Calculated properties

CeRu2Si2 in I4/mmm; revTPSS; mean atomic volume 16.6 Å3/atom; vs experimental value: volume 17.15 Å³/atom (diffraction)
Cs2CdSn3Se8 in P212121; revPBE+D3; mean atomic volume 32.8 Å3/atom; vs experimental value: volume 33.44 Å³/atom (293 K, diffraction)
FeGa3 in P42/mnm; DFT (LDA); mean atomic volume 14.9 Å3/atom; vs experimental value: volume 16.12 Å³/atom (diffraction)
CsCuZrS3 in Cmcm; revPBE; mean atomic volume 25.4 Å3/atom
B1 BaTe; PBE+D3; mean atomic volume 42.3 Å3/atom; vs experimental value: volume 42.62 Å³/atom (diffraction)
Bi2Fe4O9 in Pbam; HSEsol; mean atomic volume 13.2 Å3/atom; vs experimental value: volume 13.43 Å³/atom (diffraction)
SiB6 in Pm-3m; r2SCAN0; mean atomic volume 9.9 Å3/atom; vs experimental value: volume 10.06 Å³/atom (diffraction)
Ti2Ga in P63/mmc; BLYP; mean atomic volume 16.8 Å3/atom; vs experimental value: volume 16.15 Å³/atom (diffraction)
Mg2Cu in Fddd; vdW-DF3-opt2; mean atomic volume 17.8 Å3/atom; vs experimental value: volume 18.22 Å³/atom (diffraction)
α-SnSe in Pnma; PET-OMATPES (a learned potential that was trained on r2SCAN), at its own relaxed structure and not DFT's; mean atomic volume 28.2 Å3/atom; vs experimental value: SnSe (Fm-3m): volume 27.27 Å³/atom (diffraction)
CrB-type ZrPt; r2SCAN-L; mean atomic volume 19.3 Å3/atom; vs experimental value: ZrPt (Pm-3m): volume 18.13 Å³/atom (diffraction)
K4Nb2S11 in Pca21; r2SCANh; mean atomic volume 26.4 Å3/atom; vs experimental value: volume 25.87 Å³/atom (293 K, diffraction)
LaCuOTe in P4/nmm; LAK; mean atomic volume 21.5 Å3/atom
Cr2N in P-31m; PBE0; mean atomic volume 11.0 Å3/atom; vs experimental value: volume 9.97 Å³/atom (diffraction)
epsilon-Cu3Sn in Cmcm; revPBE+D3; mean atomic volume 13.5 Å3/atom; vs experimental value: volume 14.29 Å³/atom (293 K, diffraction)
wurtzite BeO in P63mc; revPBE+D3; mean atomic volume 6.8 Å3/atom; vs experimental value: volume 6.90 Å³/atom (diffraction)
perovskite KMgF3; r2SCAN+D3; mean atomic volume 12.4 Å3/atom; vs experimental value: volume 12.70 Å³/atom (diffraction)
CsInTe2 in C2/c; vdW-DF2; mean atomic volume 48.1 Å3/atom; vs experimental value: volume 42.56 Å³/atom (293 K, diffraction)
C40 TaSi2 in P6422; r2SCAN0; mean atomic volume 14.2 Å3/atom; vs experimental value: volume 14.47 Å³/atom (diffraction)
β-Na2S2 in P63/mmc; HSE06+D3; mean atomic volume 20.4 Å3/atom; vs experimental value: Na2S2 (R-3m): volume 26.23 Å³/atom (diffraction)
Cs2TeI6 in Fm-3m; DFT (r2SCAN); mean atomic volume 46.9 Å3/atom
rock-salt VO in Fm-3m; HSEsol; mean atomic volume 9.5 Å3/atom; vs experimental value: volume 8.57 Å³/atom (diffraction)
chalcopyrite CdGeAs2; PBEsol, at 300 K with vibrations, on the crystal relaxed again in that; mean atomic volume 25.1 Å3/atom
inverse perovskite LiBaF3; B3LYP; mean atomic volume 13.1 Å3/atom